DFT results

When a neutral P vacancy (site 5 of 7) in InAl6P7 (space group Cm) (42-atom cell) is calculated with DFT (r2SCAN) (remark: doubtful), the computed largest energy gap near the Fermi level is 0.344 eV.
We ran HSE06@PBE on NaI (space group Fm-3m) and found that its computed largest energy gap near the Fermi level is 4.659 eV and its computed E_LUMO − E_HOMO is 4.659 eV. In experiments on NaI (Fm-3m), the band gap is 5.9 eV (rock salt, mostly low-temperature values).
When a neutral Se-site vacancy in tungsten(IV) selenide (WSe2) (space group P6_3/mmc, no. 194) (biaxially strained by -4.5% in the (0001) plane, cell of 24 atoms) is calculated with PBE0, the computed largest energy gap near the Fermi level is 1.755 eV and the computed E_LUMO − E_HOMO is 1.755 eV. Experimentally, undoped WSe2 (2H, P63/mmc) has a band gap of 1.2 eV (bulk, indirect).
We ran GFN1-xTB (tight binding) on a neutral Se-site vacancy (site 4 of 7) in Mo2SSe7W2 (space group P3m1, no. 156) (36-atom supercell) (remark: doubtful: it relaxed to a cell whose proportions differ from the given one's by over 8%) and found that its computed largest energy gap near the Fermi level is 0.437 eV and its computed E_LUMO − E_HOMO is 0.437 eV.
We ran DFT (PBEsol) on a neutral Bi antisite on the Ti site (6-fold site) in BNT (NaBiTi2O6) (space group R3, no. 146) (40-atom supercell) and found that its computed largest energy gap near the Fermi level is 1.191 eV and its computed E_LUMO − E_HOMO is 0.000 eV. When undoped Bi0.5Na0.5TiO3 (rhombohedral perovskite, R3c) is measured, the band gap is 3.07 eV (powder, UV-vis absorption).
When In incorporated on the Zn sublattice (site 2 of 2) in CdMgO4Zn2 (space group Pm, no. 6) (x_In = 12.5%) is calculated with PBE+D3(BJ), the computed largest energy gap near the Fermi level is 0.679 eV and the computed E_LUMO − E_HOMO is 0.000 eV.
When Na3BiSe4 (space group I-43m) is calculated with DFT (r2SCAN), the computed largest energy gap near the Fermi level is 1.950 eV and the computed E_LUMO − E_HOMO is 0.307 eV.
We ran PBE0 on HfSnS4 (space group P-3m1) and found that its computed largest energy gap near the Fermi level is 2.456 eV and its computed E_LUMO − E_HOMO is 2.456 eV.
When the neutral Al self-interstitial in AlGaIn2O6 (space group P-6m2, no. 187) (30-atom supercell) is calculated with vdW-DF-C09, the computed largest energy gap near the Fermi level is 1.296 eV and the computed E_LUMO − E_HOMO is 0.000 eV.
When As3Ga4Sb (space group P-43m, no. 215) is calculated with hybrid DFT (HSE06), the computed largest energy gap near the Fermi level is 0.705 eV and the computed E_LUMO − E_HOMO is 0.705 eV. As measured, GaAs0.75Sb0.25 (alloy, F-43m) has a band gap of 1.08 eV (film, 300 K, photoemission).
We ran DFT (r2SCAN) on Al incorporated on the Y sublattice in GaN4ScY2 (space group R-3m, no. 166) (on 1 of 8 sublattice sites) and found that its computed largest energy gap near the Fermi level is 1.215 eV and its computed E_LUMO − E_HOMO is 1.215 eV.
When lithium tetrathiophosphate (Li3PS4) (space group Fmm2, no. 42) (with -0.75% equibiaxial strain parallel to (110) in the ordered crystal's frame) is calculated with hybrid DFT (HSE06), the computed largest energy gap near the Fermi level is 3.944 eV and the computed E_LUMO − E_HOMO is 3.944 eV.
We ran PBE+D3(BJ) on F incorporated on the O sublattice (4-fold site) in AlInO3 (space group P6_3/mmc, no. 194) (on 1 of 18 sublattice sites) and found that its computed largest energy gap near the Fermi level is 2.010 eV and its computed E_LUMO − E_HOMO is 0.000 eV.
We ran HSE06@PBE on ilmenite-type zinc tin trioxide (space group R-3, no. 148) and found that its computed largest energy gap near the Fermi level is 3.276 eV and its computed E_LUMO − E_HOMO is 3.276 eV. As measured, ZnSnO3 (R-3) has an optical gap of 3.7 eV (at an unstated temperature, by optical absorption).
We ran HSEsol on a free-standing 2D crystal of In2SSe and found that its computed largest energy gap near the Fermi level is 2.291 eV and its computed E_LUMO − E_HOMO is 2.291 eV.
When a neutral Si antisite on the C site in wurtzite carborundum (biaxially strained by -0.75% in the (0001) plane, cell of 36 atoms) is calculated with DFT (PBE), the computed largest energy gap near the Fermi level is 1.495 eV and the computed E_LUMO − E_HOMO is 1.495 eV. In the lab, undoped SiC (2H, P63mc) shows a band gap of 3.3 eV (298 K, indirect, approximate).
We ran hybrid DFT (HSE06) on Cd5S2SeTe2 (space group Cm, no. 8) and found that its computed largest energy gap near the Fermi level is 0.872 eV and its computed E_LUMO − E_HOMO is 0.872 eV.
When a neutral O-site vacancy in Al3GaO6 (space group R-3, no. 148) (40-atom supercell) is calculated with HSE06@PBE, the computed largest energy gap near the Fermi level is 4.854 eV and the computed E_LUMO − E_HOMO is 4.854 eV. When Al3GaO6 (alloy, R-3c) is measured, the band gap is 7.88 eV (film, XPS energy-loss onset).
We ran hybrid DFT (HSE06) on Ni substituting for Li (4-fold site) in Li4NI (space group R-3m) (6.25% Ni) (remark: doubtful) and found that its computed largest energy gap near the Fermi level is 1.493 eV.
We ran hybrid DFT (HSE06) on a free-standing 2D crystal of Al2SeTe and found that its computed largest energy gap near the Fermi level is 2.380 eV and its computed E_LUMO − E_HOMO is 2.380 eV.
We ran DFT (PBEsol) on Au substituting for Sn in ZnSnSe2 (space group Pm) (1 in 8) and found that its computed largest energy gap near the Fermi level is 0.256 eV and its computed E_LUMO − E_HOMO is 0.000 eV.
When a neutral Na antisite on the Nb site in Na2NbO6Ta (space group R-3, no. 148) (40-atom supercell) is calculated with SCAN, the computed largest energy gap near the Fermi level is 2.207 eV and the computed E_LUMO − E_HOMO is 0.000 eV.
We ran HSE06@PBE on a neutral S-site vacancy (site 1 of 2) in S2Se3TeZn6 (space group P3m1, no. 156) (36-atom supercell) (remark: doubtful) and found that its computed largest energy gap near the Fermi level is 1.056 eV.
When TeO2 (space group P43212) is calculated with PBE+D3(BJ), the computed largest energy gap near the Fermi level is 2.791 eV and the computed E_LUMO − E_HOMO is 2.791 eV. As measured, it has a band gap of 3.69 eV (powder, 295 K, diffuse reflectance).